LiHg2GaSe4 [I-4] | PET-OMat-S+D3(BJ) (machine-learned potential) | atomic volume 26 A^3/atom
alpha-Zn3P2 [P42/nmc], -3% biaxial strain in the (001) plane | HSE06 | atomic volume 18 A^3/atom; vs measured: unstrained Zn3P2 (P42/nmc): volume = 18.59 Å³/atom (diffraction)
C2H9N11O8 [C2/c, no. 15], at 1.5 GPa | rVV10 | atomic volume 9 A^3/atom; vs measured: C2H9N11O8 (C2/c) at ambient pressure: volume = 9.46 Å³/atom (293 K, diffraction)
Pt2 S2 Se4 Sn1 [P3m1, no. 156], -1.2% uniaxial strain along [1-100] | r²SCAN+D3(BJ) | atomic volume 22 A^3/atom
MoNiAg2Al6 [Amm2], -3% uniaxial strain along [100] | EAM (force field) | atomic volume 17 A^3/atom
Ga1 In1 O8 Ta2 [Cm, no. 8] | MACE-MPA-0 (machine-learned potential) | atomic volume 14 A^3/atom
Cu7 Rh1 [Fm-3m, no. 225], -1% biaxial strain in the (001) plane | HSE06 | atomic volume 12 A^3/atom
Cr5 Ni1 Rh1 V1 [Pmm2, no. 25] | PBEsol | atomic volume 12 A^3/atom